Zr2PdAuCu2In2 (P-4m2), on the lattice of Zr2PdNiCu2In2 by DFT (LDA) -> calculated band gap 0.00 eV
NbV2C (Cmcm) by mBEEF -> calculated band gap 0.00 eV
TiAuZn (P4mm) by PBEsol+DMFT -> calculated band gap 0.00 eV
GaAl2BN4 (I-4), -3% biaxial strain in the (001) plane by DFT-PBEsol -> calculated band gap 3.18 eV
TaNbTi (Imma), on the lattice of TaNbMn by DFT-r2SCAN -> calculated band gap 0.00 eV
gallium orthophosphate (I-4) by optB86b-vdW -> calculated band gap 4.76 eV [experiment: GaPO4 (P3121): band gap = 7.1 eV]
Hf3WN4 (Cmmm) by DFT-HSE06 -> calculated band gap 0.00 eV
SrGeNb2O8 (C2/m) by LAK -> calculated band gap 4.63 eV